First-principles data

1. Fe2PdB2 (space group P4/mbm, no. 127): LDA (remark: without LO-TO splitting) highest-frequency Γ mode without LO–TO splitting 698 cm⁻¹
2. Zr3TiO8 (space group P-43m, no. 215), -1.2% (001) biaxial strain: r2SCAN mean atomic volume 11 Å³/atom
3. CdZnTe2 (space group Pmm2, no. 25): bond-order (force field) relative energy vs. I-42d ordering 3.268 meV atom⁻¹
4. TaW3Se8 (space group P-6m2), -1% uniaxial strain along [11-20]: MVS density of states N(E) averaged over approximately E_F ± 0.4 eV 0.182 states/eV per atom
5. CoPtFe6 (space group P-6m2, no. 187): MACE-MPA-0 (machine-learned potential) (remark: not the ground state) formation energy per atom 0.0 eV atom⁻¹
6. 1T-Sc2CCl2 (space group P-3m1, no. 164): r2SCAN+SOC computed electronic band gap 1.1 eV
7. MoPtAgAl (space group F-43m, no. 216): r2SCAN density of states N(E) averaged over approximately E_F ± 0.2 eV 0.692 states/eV per atom, mean magnitude of the group velocity on the Fermi surface 2.882 10⁵ m/s, spin polarization near the Fermi level 66.84 %, maximum local spin moment 1.293 μB
8. Ba2AuN (space group R3m, no. 160): r2SCAN directionally averaged hole effective mass (harmonic mean) 1.199 mₑ, Voigt–Reuss–Hill shear modulus 15.86 GPa, aggregate Young's modulus Y (VRH) 41.98 GPa, total-energy difference E − E_R-3m 3.54 meV atom⁻¹, VRH Poisson's ratio 0.324
9. NiPtAg4Cu10 (space group Pm), +3% uniaxial strain along [001], other dimensions held: EAM (force field) energy difference ΔE with respect to the unstrained lattice 7.741 meV atom⁻¹, uniaxial tensile stress (negative in compression) 5.856 GPa
10. Ga6AsP5 (space group C222, no. 21): r2SCANh computed E_g (direct) 2.269 eV
11. Ta5WFe4 (space group P4/mmm, no. 123), 3 GPa: r2SCAN+rVV10 magnetization M 0.4 Bohr magnetons per atom
12. Sc5Ag4Tl (space group P4/mmm, no. 123): LDA mean atomic volume 19 Å³/atom
13. CsNa2As (space group R-3m, no. 166): r2SCAN formation energy per atom -0.5 eV atom⁻¹
14. WAlO4 (space group Cmmm, no. 65), under uniaxial strain of +0.75% in the [010] direction: r2SCAN-L density of states N(E) averaged over approximately E_F ± 0.2 eV 0.176 states/eV per atom
15. tungsten sulfide tetrabromide (space group P-1, no. 2): MS0 computed E_g (direct) 1.552 eV
16. Ti3Rh2Cu2Al (space group Pmm2, no. 25), +2.4% biaxial (001) strain at constant perpendicular cell length: PBEsol R(589 nm) 53.59 %, n(589 nm) 3.153, extinction coefficient k at 589 nm 3.151, n(193 nm) 1.210, extinction coefficient k at 193 nm 2.185
17. BaCu4Sb2 (space group R-3m, no. 166): PET-MAD-S 1.6 (machine-learned potential) wavenumber of the lowest-lying optical phonon at the Brillouin zone centre (negative if imaginary) 10.60 cm⁻¹
18. La4CuPdSn8 (space group Cm, no. 8): SOGGA density of states N(E) averaged over approximately E_F ± 0.4 eV 0.408 states/eV per atom
19. yttrium oxytelluride (space group I4/mmm, no. 139), +2% biaxial (110) strain at constant perpendicular cell length: PET-OMat-S (machine-learned potential) energy difference ΔE with respect to the unstrained lattice 9.013 meV atom⁻¹, average in-plane normal stress (+ tensile, − compressive) 3.377 GPa
20. C4H7BrINTe2 (space group Cc, no. 9): PBEsol directionally averaged hole effective mass (harmonic mean) 2.265 mₑ
21. La3ZnN (space group P4/mmm, no. 123): SevenNet-0 (machine-learned potential) mean atomic volume 25 Å³/atom
22. Co4PtCu4 (space group I4/mmm): MACE-MPA-0 (machine-learned potential) mean atomic volume 12 Å³/atom
23. HfMnIrRh (space group F-43m): PBEsol (remark: without LO-TO splitting) highest-frequency Γ mode without LO–TO splitting 207 cm⁻¹
24. TaPd6Bi (space group P4/mmm, no. 123): rev-vdW-DF2 density of states N(E) averaged over approximately E_F ± 0.2 eV 0.657 states/eV per atom
25. CV2 (space group P-3m1, no. 164): SevenNet-0 (machine-learned potential) mean atomic volume 11 Å³/atom [measured: CV2 (Pbcn): volume 10.99 Å³/atom (diffraction)]
26. Cs2KRbMg2Cd2Sb4 (space group Fmm2, no. 42): PBEsol mean atomic volume 34 Å³/atom
27. Cu2SnSiF12 (space group P-1): PBEsol+DMFT largest persistent d-electron local moment in the paramagnet 0.970 μB, maximum equal-time d-shell moment 0.987 μB
28. LiSbS2 (space group Pnma, no. 62): M06-SX computed electronic band gap 2.7 eV
29. Ge2Si3C2 (space group R3m, no. 160), 4.5 GPa: PBEsol mean atomic volume 14 Å³/atom
30. Sc2FeAl4Ga2 (space group I4/mmm, no. 139): HSEsol mean atomic volume 17 Å³/atom
31. C24H12Br6 (space group P-1, no. 2): HSE06+D3(BJ) (remark: doubtful: it includes the strain energy of another functional's geometry) formation energy per atom 0.1 eV atom⁻¹
32. Zr8Rh2FeNi (space group P4212), -1.5% biaxial strain in the (001) plane: r2SCAN density of states N(E) averaged over approximately E_F ± 0.4 eV 1.035 states/eV per atom, energy difference ΔE with respect to the unstrained lattice 7.040 meV atom⁻¹, average in-plane normal stress (+ tensile, − compressive) -4.017 GPa